DFT results

Crystal; Symmetry; Case; measured; Method; Calculated band gap E_g [eV]
Pb2Cs2Cl3Br3; Cm, No. 8; biaxially strained by -1.6% in the (100) plane; unstrained CsPbBr1.5Cl1.5 (alloy, Pnma): band gap 2.72 eV; HSE06@PBE; 1.89
Ni4CoSi10; R-3m, No. 166; -1.5% strain applied along the [0001] axis; -; WC; 0.00
LiNaSe; F-43m, No. 216; biaxially strained by -0.75% in the (001) plane; -; PBE0@PBE; 4.07
Mo3WS6Se2; Pmm2, No. 25; shear strain of +2.4% between the [100] and [001] directions; -; HSE06@PBE; 1.35
Mo2K3Cl9; P6_3/mmc, No. 194; biaxially strained by +2.4% in the (0001) plane; -; DFT (PBE); 0.91
TiHfPb2O6; P4/mmm, No. 123; -; -; PBEsol+U; 2.15
ordered Ge2.5Si0.5N4; F-43m, No. 216; -; -; DFT (PBEsol); 1.78
ordered Ge0.5Si0.5O2; Pc, No. 7; (001)-plane biaxial strain: +3%, cell clamped out of plane; -; PBE0@PBE; 7.32